Computed values

Ge2PbC3, two-dimensional crystal, strained +4.8% along both in-plane axes by PET-MAD-S 1.6 (machine-learned potential) => strain energy 58.82 meV atom⁻¹, average in-plane stress (tensile positive) 13.63 N/m
Mg3PdCu8 in P-4m2, #115 by EAM (force field) => cell volume per atom 14.7 Å^3/atom
MgHgW2O8 in P2, #3 by DFT (PBE) => volumetric mass density 7.966 g/cc, average nearest-neighbor distance 1.914 angstrom, a 4.961 angstrom, b 5.935 angstrom, cell length c 5.103 angstrom, lattice angle β of the conventional cell 91.38 degrees
PtCu in P4/mmm, #123, under 12 GPa pressure by MEAM (force field) (remark: without LO-TO splitting) => ω_max(Γ) 225 cm^-1
CdZnSe2 in P3m1, #156, +1% (0001) biaxial strain, out-of-plane dimension fixed by PET-MAD-S 1.6 (machine-learned potential) => frequency of the lowest Γ-point optical mode (negative values denote imaginary frequencies) 45.96 cm^-1
Sn2Si2CGe3 in R3m, #160, biaxially strained by -2% in the (0001) plane by DFT (PBEsol) => a 3.832 angstrom, cell length c 39.24 angstrom, volumetric mass density 5.226 g/cc, average nearest-neighbor distance 2.280 angstrom, minimum distance from Ge to its nearest neighbors 2.362 angstrom, largest Ge–ligand distance in the first coordination shell 2.627 angstrom
LiSn2C4 in Amm2, #38 by r²SCAN+rVV10 => calculated energy gap 0.00 eV
Sr2TiSnO6 in P4/mmm, #123, under 16 GPa pressure by DFT-LDA => ΔV/V -7.057 %
GaAlS3 in Cc, -0.75% biaxial strain in the (001) plane by DFT (PBEsol) (remark: doubtful) => hole effective mass (harmonic mean over directions) 0.864 m_e
beta-K2Hg3Ge2S8, +3% [100] uniaxial strain, lateral dimensions fixed by HSE06@PBE => calculated lowest direct bandgap 3.078 eV
ScMnSi in P-62m, #189, in the ferromagnetic phase by r2SCAN meta-GGA => magnetic moment 0.90 μB/atom
ScPb2NbO6 in Pmm2, -0.8% uniaxial strain along [010] by DFT (PBEsol) => strain energy 0.519 meV atom⁻¹, uniaxial stress (tension positive) -1.388 GPa
BiSb in R3m by rSCAN => enthalpy of formation -0.01 eV atom⁻¹
Cu6PbSb in P4/mmm, #123 by DFT (PBE) => cell volume per atom 15.3 Å^3/atom
L12 MnNi3 in Pm-3m by DFT (PBEsol) => elastic stiffness constant C12 161.6 GPa, elastic stiffness constant C44 150.8 GPa, maximum local spin moment 2.969 μ_B, VRH Poisson's ratio 0.275, vL (polycrystal) 6.284 km s⁻¹, speed of sound (shear waves, polycrystal) 3.499 km s⁻¹ [experiment: ordered moment 3.2 μB (for Mn, ordered alloy)]
CsY2CAs in P4mm, #99 by DFT (PBEsol) (remark: without LO-TO splitting) => ω_max(Γ) 347 cm^-1
GaAlO3 in R3c, #161 by LAK => hole effective mass (harmonic mean over directions) 1.570 m_e
LiLa4AuO8 in Cmmm, #65, [001] axis strained uniaxially by +4.5% by DFT (PBEsol) => a 5.670 angstrom, b 12.24 angstrom, cell length c 5.972 angstrom, volumetric mass density 7.112 g/cc, average nearest-neighbor distance 2.238 angstrom, minimum distance from Au to its nearest neighbors 2.022 angstrom [experiment: LiLa4AuO8 (Cmmm): a = 5.762, b = 12.466, c = 5.768 Å (diffraction, on the paper's own axes)]
WSe3 (tungsten triselenide) in P6/mmm, #191 by DFT (PBE) => calculated energy gap 0.00 eV
ScBi2SbTe6 in R3m, #160, +2.4% (0001) biaxial strain, out-of-plane dimension fixed by DFT-LDA => hole effective mass (harmonic mean over directions) 0.176 m_e
Al2AsSb in P3m1, #156, [0001] axis strained uniaxially by -1% by DFT (PBE) (remark: doubtful: the gap is so narrow that the bands may be inverted) => effective mass of electrons 0.09 m_e
Sn2PbSi in R3m by DFT (PBEsol) => enthalpy of formation 0.23 eV atom⁻¹
ZrPtS4 in C2/m, #12 by DFT (PBE) => calculated lowest direct bandgap 0.686 eV
W3VS8 in Pmm2, #25 by GFN1-xTB (tight binding) (remark: without LO-TO splitting) => ω_max(Γ) 450 cm^-1
Sc2AgCuCl8 in P-4, #81, biaxially strained by +1.5% in the (110) plane by DFT (PBEsol) => calculated lowest direct bandgap 2.225 eV
Mg4SnSiO8 in P3m1, #156, [0001] axis strained uniaxially by +0.5% by revTPSS => effective mass of electrons 0.41 m_e
Al6P2As3Sb in Cm, #8, [001] axis strained uniaxially by +1.6% by DFT (PBE) (remark: without LO-TO splitting) => ω_max(Γ) 386 cm^-1
HfZrCl8 in P-1, #2, biaxially strained by -1.2% in the (100) plane by PBE+D3(BJ) (remark: doubtful) => hole effective mass (harmonic mean over directions) 1.785 m_e
Ir2NiGe2Si in P3m1, #156 by DFT (PBE) (remark: doubtful: it includes the strain energy of another functional's geometry) => enthalpy of formation -0.09 eV atom⁻¹
HgZnSSe in R3m, #160 by rSCAN (remark: doubtful: it includes the strain energy of another functional's geometry) => enthalpy of formation -0.57 eV atom⁻¹
La4MgOS6 in P6_3mc, #186, at the lattice parameters of La4MnOS6 by PET-OMat-S (machine-learned potential) => frequency of the lowest Γ-point optical mode (negative values denote imaginary frequencies) 12.82 cm^-1
Al2Cu in P-3m1, -2% biaxial strain in the (0001) plane by WC => cell volume per atom 14.0 Å^3/atom [experiment: unstrained Al2Cu (I4/mcm): volume 14.96 Å³/atom (diffraction)]